First-principles data

Crystal & Symmetry & Case & experiment & Functional & Result \\
\hline
orthorhombic CdZnS$_{2}$ & Pmmn, #59 & 4:4 superlattice & - & PBE & cell volume per atom 18.7 Å³/atom \\
HfZrTi2O8 & P2 & 1 + 1 superlattice & - & PBEsol & D$_{calc}$ 6.103 g/cm3; avg. NN distance r$_{NN}$ 1.953 angstrom; lattice parameter a 4.712 angstrom; lattice constant b 5.618 angstrom; lattice constant c 5.072 angstrom; angle between the a and c axes of the conventional cell 90.31 ° \\
MoSe$_{2}$ & - & 2D slab, double layer, interlayer rotation 180°, Se–Se eclipsed across the interface & - & PBE & valence band maximum below the vacuum level 5.30 eV \\
tetragonal WSi2 & I4/mmm & - & volume = 13.48 Å³/atom (diffraction) & PBE & cell volume per atom 13.7 Å³/atom \\
GaInS$_{2}$ & - & 2D slab, bilayer, 180° twist, S on top of Ga & - & SCAN & calculated direct band gap 1.781 eV \\
monoclinic Pt$_{2}$S$_{2}$SeTe & Pm, #6 & - & - & PBEsol & mean interatomic distance between platinum and its 6 nearest neighbouring atoms 2.505 angstrom \\
HfVO4 & I-4m2 & - & - & PBEsol & D$_{calc}$ 6.658 g/cm3; avg. NN distance r$_{NN}$ 1.947 angstrom; lattice parameter a 3.840 angstrom; lattice constant c 9.924 angstrom; mean interatomic distance between hafnium and its 6 nearest neighbouring atoms 2.051 angstrom \\
InAl3As2P2 & Amm2 & 3 + 3 superlattice & - & r²SCAN & harmonic mean of the directional hole effective masses 0.304 mₑ \\